First-principles data

When Ca5Ga2As6 (space group Pbam) (at 0.5 GPa) is calculated with HSE06@PBE, the computed band gap Eg is 0.73 eV.
When ScRuP (space group P-62m) is calculated with PBEsol, the unit-cell parameter a is 6.485 Å, the unit-cell parameter c is 3.605 Å, the ρ_calc is 6.716 g cm⁻³ and the avg. NN distance rNN is 2.510 Å.
When Sc2AlInN4 (space group C2) is calculated with PBEsol (remark: doubtful), the conduction-band effective mass is 0.48 m0.
We ran WC on Ba2YInSe5 (space group Cmc21) (remark: doubtful: it includes the strain energy of another functional's geometry) and found that its ΔHf is -1.66 eV per atom.
When WO3 (tungsten trioxide) (space group Pm-3m) (-0.8% biaxial strain in the (111) plane) is calculated with PBEsol, the E_strain is 1.922 meV atom⁻¹ and the half-trace of the in-plane stress tensor (compression negative) is -2.415 GPa.
We ran PBE on TiSiO4 (titanium orthosilicate) (space group Pmc21) and found that its ΔHf is -2.91 eV per atom.
When Pt3Pb2TeS (space group R3m) (+1.5% biaxial strain in the (0001) plane) is calculated with PBE, the V/N is 24.2 Å³/atom.
When TaMoW2 (space group Pmmm) (on the lattice of TaNbW2) is calculated with r2SCAN, the avg. NN distance rNN is 2.788 Å and the average Mo-site bond length (8 nearest neighbors) is 2.795 Å.
When a 2D form of Pt2ZrTiS8 is calculated with PBE, the EA is 5.38 eV.
When MgZn2Te3 (space group P3m1) (-1.6% biaxial strain in the (11-20) plane) is calculated with r2SCAN, the E_strain is 4.042 meV atom⁻¹ and the half-trace of the in-plane stress tensor (compression negative) is -1.301 GPa.
When AsTaO4 (space group Cmmm) is calculated with MACE-MPA-0+D3(BJ) (machine-learned potential), the ΔHf is -2.15 eV per atom.
When AgLi3H8N4 (space group I-4) (-3% biaxial strain in the (001) plane) is calculated with PBEsol, the conduction-band effective mass is 0.52 m0.
We ran PBE on CdZnO2 (space group P3m1) (on the lattice of MgZnO2) (remark: doubtful: so small a gap may close between the k-points) and found that its computed band gap Eg is 0.06 eV.
When AlTaO4 (space group P-421m) is calculated with SevenNet-0 (machine-learned potential), the ΔHf is -2.86 eV per atom.
We ran PBE on HfSiO4 (hafnium silicate) (space group F-43m) (+2% biaxial strain in the (001) plane, other dimensions held) and found that its avg. NN distance rNN is 1.706 Å, its shortest Hf nearest-neighbour distance is 1.963 Å and its first-shell Hf bond distance (max.) is 1.963 Å.
We ran PBE+D3(BJ) on Mo4S4SeTe3 (space group P3m1) (+3% shear strain between [11-20] and [1-100]) and found that its E_strain is 4.095 meV atom⁻¹ and its shearing stress (τ) is 2.168 GPa.
We ran PBE on 33R-SiC (space group R3m) and found that its V/N is 10.5 Å³/atom. Measurements on SiC (P3m1) find a volume of 10.35 Å³/atom (diffraction).
We ran LDA on K3BiCl6 (space group Fm-3m) and found that its V/N is 31.9 Å³/atom.
When MgCu2 (space group Fd-3m) is calculated with PBE, the density of states within about 0.2 eV of the Fermi energy is 0.405 states/eV per atom.
When Ni2CuAl5 (space group Pm) is calculated with PBEsol, the ΔHf is -0.31 eV per atom.
When CaReSbBi (space group I4/mmm) is calculated with PBEsol, the density of states within about 0.2 eV of the Fermi energy is 0.706 states/eV per atom.
We ran r2SCAN on ZrSiO4 (zirconium silicate) (space group F-43m) (remark: doubtful) and found that its harmonic average of the effective mass of holes over crystal directions is 2.086 m0.
We ran PBEsol on Ba2HgCuO4 (space group P4/mmm) and found that its density of states within about 0.2 eV of the Fermi energy is 0.089 states/eV per atom.
When V10BGe6 (space group P-31m) is calculated with PBE, the highest spin magnetic moment among all atomic sites is 0.000 μ_B.
We ran PBEsol on SiGe (space group P3m1) (on the lattice of SiSn) (remark: doubtful) and found that its density of states within about 0.2 eV of the Fermi energy is 0.056 states/eV per atom.
When Si2GeC (space group P-4m2) (-0.8% uniaxial strain along [110]) is calculated with PBEsol, the unit-cell parameter a is 3.414 Å, the unit-cell parameter c is 5.133 Å, the ρ_calc is 3.909 g cm⁻³, the avg. NN distance rNN is 2.061 Å, the shortest Ge nearest-neighbour distance is 2.324 Å and the first-shell Ge bond distance (max.) is 2.324 Å.
We ran vdW-DF on a sheet of LiBr and found that its E_vac − E_VBM is 7.32 eV.
When VTaSe4 (space group P-6m2) (-3% biaxial strain in the (0001) plane) is calculated with PBE, the density of states within about 0.2 eV of the Fermi energy is 0.601 states/eV per atom, the DOS spin polarization near EF is -9.32 % and the highest spin magnetic moment among all atomic sites is 1.167 μ_B.
When YPd2Si2 (space group I4/mmm) (on the lattice of YNi2Si2) is calculated with r2SCAN, the computed band gap Eg is 0.00 eV. Experiment gives unstrained YPd2Si2 (I4/mmm) a band gap of 0 eV (a metal, no gap).
When TiBiFe2O6 (space group R3) (-1% biaxial strain in the (0001) plane) is calculated with PBEsol, the net magnetization is 0.02 μB per atom.
We ran PET-OMAD-S (machine-learned potential) on RbPbBr2I (space group P4/mmm) and found that its wavenumber of the lowest-lying optical phonon at the Brillouin zone centre (negative if imaginary) is -42.15 cm-1.
We ran MACE-MPA-0+D3(BJ) (machine-learned potential) on Ca2ScNbO6 (space group Pmm2) (remark: without LO-TO splitting) and found that its highest-frequency Γ mode without LO–TO splitting is 786 cm-1.